Calculated properties

| Crystal | Symmetry | System | lab value | Theory | Computed band gap [eV] |
|---|---|---|---|---|---|
| trigonal Cd4SeTe3 | P3m1 | - | - | GW (G0W0 from HSE06) | 1.5 |
| tetragonal MgZr2Sn | P4/mmm | - | - | WC | 0.0 |
| hexagonal RbScPH | P63mc | - | - | PBEsol | 1.9 |
| tetragonal Cs2PtF4Cl2 | I4/mmm | under uniaxial strain of -1% in the [001] direction | - | WC | 1.7 |
| tetragonal Ti2TaNbN4 | I4/mmm | - | - | r²SCAN | 0.0 |
| KHI2 | C2/c | - | - | DD-RSH-CAM | 6.1 |
| rhombohedral CdPb2Zn2Se5 | R3m | - | - | r2SCAN+SOC | 0.9 |
| tetragonal silver gallium selenide | P-4m2 | under uniaxial strain of +0.8% in the [110] direction | unstrained AgGaSe2 (I-42d): band gap = 1.7 eV (optical absorption edge) | GW (G0W0 from r2SCAN) | 0.8 |